First-principles data

crystal; symmetry; case; expt.; functional; remark; result
ZrMo2; I41/amd; under -0.8% of biaxial strain in the (001) plane; -; PBEsol; -; near-Fermi-level density of states (DOS, window half-width ≈ 0.4 eV) 0.623 states/eV per atom
MoP2Ti; No. 44; -; -; r2SCAN; -; "unit-cell parameter a 3.200 Å; cell parameter along the b axis 3.303 Å; lattice parameter c 11.16 Å; D_calc 5.792 g/cm³; average nearest-neighbor distance ⟨dNN⟩ 2.461 Å; minimum interatomic distance 2.440 Å"
NbO8Ti2V; No. 21; -; -; PBE; -; magnetization M 0.16 Bohr magnetons per atom
AuCuIn8; No. 21; (010) face, 18.3 Å thick layer; -; PBE; -; surface formation energy 0.37 J/m^2
S2SnTa; No. 194; neutral interstitial oxygen atom, 32-atom supercell, referenced to the pure elements; -; r2SCAN; -; defect formation enthalpy ΔHf -2.08 eV
AlAsGaN; No. 156; (11-20) face, 5.3 Å thick layer; -; LDA; -; IP 5.12 eV
GeSiW; No. 107; (110) face, 9.2 Å thick layer; -; PBE; doubtful: it includes the strain energy of another functional's geometry; surface formation energy 1.98 J/m^2
S5SeZn6; No. 156; neutral vacant sulfur site (site 2 of 5), 36-atom supercell, referenced to the pure elements; -; PW91; doubtful: it includes the strain energy of another functional's geometry; defect formation enthalpy ΔHf 3.24 eV
PdTe (palladium monotelluride); -; (11-20) slab, roughly 10 Å in thickness, outermost Pd sites occupied by Ni; -; PBEsol; -; near-Fermi-level density of states (DOS, window half-width ≈ 0.2 eV) 0.610 states/eV per atom
Sb3As4P; R3m; -; -; PBE; doubtful: it includes the strain energy of another functional's geometry; energy relative to the composition-weighted average of AsP and SbAs in their R3m forms 29.77 meV per atom
Co3Nb3Ni5; No. 8; -; -; LDA; -; "near-Fermi-level density of states (DOS, window half-width ≈ 0.4 eV) 0.965 states/eV per atom; maximum local spin moment 0.000 μB"
rutile tungsten dioxide; -; -; WO2 (monoclinic, P21/c): formation enthalpy -589.5 kJ/mol (298 K); AM05; -; E_form -1.89 eV/atom
SSeW; No. 164; -; SSeW (P3m1): optical gap 1.84 eV (film, 1 layer, photoluminescence band centre); LDA (VWN); -; theoretical electronic band gap 0.64 eV
GaInTe4Zn; No. 82; -; -; PBE; -; effective mass of electrons 0.09 m₀
N2TaW; No. 187; (11-20) face, 5.8 Å thick layer; -; rev-vdW-DF2; -; near-Fermi-level density of states (DOS, window half-width ≈ 0.2 eV) 0.536 states/eV per atom
BiBrO4Sc2; No. 123; -; -; MACE-MPA-0 (machine-learned potential); -; mean atomic volume 18.6 Å3/atom
BInPSb; No. 156; (11-20) face, 5.9 Å thick layer; -; PET-MAD-S 1.6+D3(BJ) (machine-learned potential); -; surface formation energy 0.79 J/m^2
EuB6 (europium hexaboride); No. 221; (110) face, 11.7 Å thick layer; -; PBEsol; -; "average nearest-neighbor distance ⟨dNN⟩ 1.846 Å; film thickness measured between the outermost atomic centers 10.49 Å; minimum interatomic distance 1.633 Å"
Ge7Si4Sn; No. 156; -; -; PET-MAD-S 1.6 (machine-learned potential); -; "arithmetic mean of the Voigt and Reuss shear moduli 41.24 GPa; VRH Young's modulus 102.8 GPa; stiffness matrix element C11 125.5 GPa; stiffness matrix element C12 44.51 GPa; stiffness matrix element C13 28.39 GPa; stiffness matrix element C33 155.5 GPa"
RuCo3Al4; P4/mmm; (110) surface, 6.1 Å film; -; PBEsol; -; theoretical electronic band gap 0.00 eV
HfTi3Si4; Pm; neutral Ti vacancy (site 3 of 3), 32-atom cell, from the pure elements; -; PBEsol; -; defect formation enthalpy ΔHf 3.47 eV
MnNi2Cl6; C2/m; -; -; rev-vdW-DF2; -; "unit-cell parameter a 11.63 Å; cell parameter along the b axis 3.511 Å; lattice parameter c 9.920 Å; D_calc 3.485 g/cm³; average nearest-neighbor distance ⟨dNN⟩ 2.403 Å; β (conventional cell) 115.1 °"
tetragonal lead tungstate; -; nitrogen atom occupying an oxygen lattice site, 1 in every 16 substituted; -; r2SCAN+rVV10; doubtful: it includes the strain energy of another functional's geometry; energy of substitution 5.04 eV
Te; -; (0001) film, about 14 Å thick, with Se for the outermost Te; -; r2SCAN; -; work function Φ 5.12 eV
ordered In0.2Ga0.8P0.2As0.8; No. 8; -; -; PBEsol+D3; doubtful: it includes the strain energy of another functional's geometry; E_form -0.30 eV/atom
ZnS (zinc sulfide); No. 136; (001) face, 11.4 Å thick layer; bulk ZnS (sphalerite, F-43m): band gap 3.6 eV (at Γ); HSE06@PBE; -; theoretical min. direct gap 3.580 eV
ordered In0.5Ga0.5N; No. 8; (010) face, 6.7 Å thick layer; -; r2SCAN+D3(BJ)-ATM; doubtful: it includes the strain energy of another functional's geometry; surface formation energy 1.72 J/m^2
β-silver telluride; No. 14; (010) face, 4.4 Å thick layer; -; r2SCAN+D4; -; IP 4.35 eV
ordered NbWSe2.5Te1.5; No. 156; -; -; PBE+D3(BJ); -; "unit-cell parameter a 3.429 Å; lattice parameter c 26.00 Å"
GeO3Ti; No. 148; atomically thin sheet, number of layers: 2; -; r2SCAN+rVV10; doubtful: the cells may differ in a second way, such as a distortion that only some of them made, so their differences needn't come from the stated change; conduction band minimum below the vacuum level 4.18 eV
Co2NiSi2Ti; No. 26; aluminum atom occupying a silicon lattice site (next to 5 Co, 3 Ni, 2 Si and 2 Ti), doped with 25% aluminum; -; PBE; -; near-Fermi-level density of states (DOS, window half-width ≈ 0.4 eV) 0.679 states/eV per atom
Hf2ZrS5Se; Cm; sheet, 1 layer; -; PBE+D3(BJ); -; conduction band minimum below the vacuum level 5.15 eV